Calculated properties

## magnesium cobalt boride MgCo₂B₂ (I4/mmm)
RPA@PBEsol results
remark: doubtful: it includes the strain energy of another functional's geometry
enthalpy of formation: -0.2 eV atom⁻¹

## C₄H₃BrN₂ (P2₁/c), at 3 GPa
r²SCAN+D4 results
hole eff. mass (directional harmonic avg.): 1.458 m0

## K2ScRuO6 (Fm-3m)
DFT-r2SCAN results
mean atomic volume: 13 Å3/atom

## Cd₂ZnGe₂O₇ (P-42₁m)
MS2 results
remark: doubtful: it includes the strain energy of another functional's geometry
enthalpy of formation: -1.4 eV atom⁻¹

## TiPtSi (P63mc)
HSEsol results
electronic density of states near the Fermi level (within about 0.2 eV): 0.222 states/eV per atom

## Mn-Ir compound Mn₃Ir (I4/mmm)
DFT-PBEsol results
remark: doubtful
net spin moment: 0.3 μB per atom

## Mg-Pd-Pt compound Mg₄PdPt₂ (R-3m)
MS2 results
remark: doubtful: it includes the strain energy of another functional's geometry
enthalpy of formation: -0.7 eV atom⁻¹

## cobalt iron silicide Co₂FeSi (Fm-3m), -1.5% [111] uniaxial strain
DFT-PBEsol results
orbital magnetic moment μL of the most magnetic species: 0.066 μB
strain energy Es: 2.975 meV atom⁻¹
uniaxial stress (tension positive): -5.841 GPa

## HgZnSeTe (P3m1)
DFT-r2SCAN results
a-axis lattice constant: 4.329 Å
cell parameter along the c axis: 14.35 Å
calculated density: 6.739 g/cm3
mean nearest-neighbour (NN) spacing: 2.634 Å

## Al₇PSb₆ (I-4m2)
MS0 results
enthalpy of formation: -0.3 eV atom⁻¹

## Na₂MgSiS₄ (I-42m)
DFT-HSE06 results
mean atomic volume: 20 Å3/atom

## Sr₆TeS₄Se (C2/m), at 1.5 GPa
PET-OMat-S (machine-learned potential) results
mean atomic volume: 29 Å3/atom

## Al₂TeSe₂ (P1), constrained to the Ga₂TeSe₂ lattice
MGGAC results
calculated lowest direct bandgap: 3.133 eV

## In₂Sb₂STe₅, nanosheet, constrained to the Bi₂Sb₂STe₅ lattice
DFT (LDA) results
calculated band gap: 0.0 eV

## TeAsI (P2₁/m), (100) biaxial strain, ε∥ = +2.4%, ε⊥ = 0
evGW@r²SCAN results
calculated band gap: 1.5 eV

## potassium barium antimonide KBaSb (F-43m)
DFT-PBEsol results
Poisson's ratio (Voigt–Reuss–Hill average): 0.297
longitudinal sound speed in the polycrystalline material: 3.033 km/s
isotropic aggregate VS: 1.631 km/s
θD from elastic constants: 152.6 K

## Hg₂Tl₄SeTe (P2/m)
DFT-r2SCAN results
remark: without LO-TO splitting
highest optical phonon frequency at Γ: 97 cm-1

## lanthanum yttrium oxide LaY₂O₄ (Cmcm), (001) biaxial strain, ε∥ = +1.5%, ε⊥ = 0
HISS results
calculated band gap: 0.0 eV

## TcPt3O6 (Cmmm)
r²SCAN+rVV10 results
mean atomic volume: 11 Å3/atom

## In-Zn compound In₂Zn₅ (R-3m)
DFT-PBEsol results
remark: doubtful
electronic density of states near the Fermi level (within about 0.2 eV): 0.295 states/eV per atom

## YScC3N6 (Cm)
DFT-HSE06 results
calculated band gap: 3.2 eV

## Fe-Co-Pd compound FeCo₃Pd (P2₁/m)
DFT-r2SCAN results
electronic density of states near the Fermi level (within about 0.2 eV): 0.704 states/eV per atom
spin polarisation near the Fermi level: -56.94 %
largest local magnetic moment (spin contribution): 3.104 μB

## Ca-In-Sn compound CaInSn (P6₃/mmc), at 0.5 GPa
r²SCAN+SOC results
mean atomic volume: 27 Å3/atom

## Lu-Pt compound LuPt₅ (P6/mmm)
DFT-r2SCAN results
enthalpy of formation: -0.7 eV atom⁻¹

## scandium chromium carbide ScCrC₂ (P4/nmm)
PET-OMat-S (machine-learned potential) results
remark: without LO-TO splitting
highest optical phonon frequency at Γ: 1228 cm-1

## hexagonal tricobalt nitride, ferromagnetic configuration
RPA@PBEsol results
remark: doubtful: it includes the strain energy of another functional's geometry
enthalpy of formation: 0.2 eV atom⁻¹

## Hg-In compound Hg₇In (Fm-3m)
DFT-PBEsol results
mean atomic volume: 24 Å3/atom

## wolframite nickel tungsten oxide, (010) biaxial strain, ε∥ = +2%, ε⊥ = 0
LAK results
largest local magnetic moment (spin contribution): 1.710 μB
experiment: NiWO4 (P2/c): ordered moment 2.25 μB (for Ni, by neutron diffraction, on a single crystal)

## Ta-Co compound TaCo₅ (C2/m)
DFT-PBEsol results
mean atomic volume: 11 Å3/atom

## MoSeTe (P3m1), constrained to the MnSeTe lattice
DFT (LDA) results
electronic density of states near the Fermi level (within about 0.2 eV): 0.434 states/eV per atom
average Fermi velocity: 3.357 10⁵ m/s

## Au-Cu compound Au₂Cu₃ (C2/m)
PET-OMAD-S (machine-learned potential) results
enthalpy of formation: 0.0 eV atom⁻¹

## Na2O (Pnma)
DFT-r2SCAN results
enthalpy of formation: -1.3 eV atom⁻¹
experiment: Na2O (Fm-3m): formation enthalpy -414.22 kJ/mol (298.15 K)